Compound  Space group  Case  lab value  Functional  Calculated band gap [eV]
NaLi3F4  Pm-3m  -  -  PBE+D3  7.8
KYS2  R-3m  -  KYS2 (R-3m): band gap 4.01 eV (doped, band edge in photoluminescence excitation)  revPBE  2.4
PtSnS2Se2  P2/m, #10  sheet, 1L  -  optB86b-vdW  1.2
Al3AuCo(11-20) slab  P3m1, #156  4.1-Å-thick slab  -  DFT (LDA)  0.0
CdAu2Ca  -  (110) film, thickness ≈ 7 Å, Ag substituted for the outermost Ca  -  optB86b-vdW  0.0
CuPt-ordered GaP0.5As0.5  -  -  GaP0.5As0.5 (alloy, F-43m): band gap 2.0 eV (300 K)  revPBE  0.6
AlCo  -  (110) film, thickness ≈ 10 Å, Ti substituted for the outermost Al  -  r2SCAN+rVV10  0.0
NbGaO4(010) slab  Cmmm, #65  13.4-Å-thick slab  -  DFT-PBE  1.9
ordered Si0.125Ge0.875  P-43m, #215  -  -  hybrid DFT (HSE06)  0.8
beta-Si3N4  P63/m  (0001) surface, 4.4 Å film  bulk Si3N4 (amorphous): band gap 5.0 eV (approximate value)  DFT (LDA)  1.4
antifluorite Li2O(111) slab  -  10.5-Å-thick slab  bulk Li2O (Fm-3m): band gap 8.0 eV  HSE06@PBE  4.3
Sn2Si2SO7  Cm, #8  -  -  HSE06@PBE  2.3
Ge2Sb2Te5(010) slab  Cm, #8  12.0-Å-thick slab  bulk Ge2Sb2Te5 (amorphous): optical gap 0.7 eV (optical absorption)  optB88-vdW  0.5
BAs  Fmm2, #42  sheet, 3L  bulk BAs (cubic (zinc blende), F-43m): band gap 1.82 eV (single crystal, 300 K, UV-visible absorption)  DFT (LDA)  0.3
ordered Al0.5In0.5N  P4/mmm, #123  -  Al0.5In0.5N (alloy, wurtzite, P63mc): optical gap 2.56 eV (film, sputtered on sapphire, degenerate n-type 10^20-10^21 cm-3, Burstein-Moss shifted)  HSE06@PBE  2.4
B2NP(11-20) slab  R3m, #160  5.8-Å-thick slab  -  hybrid DFT (HSE06)  2.0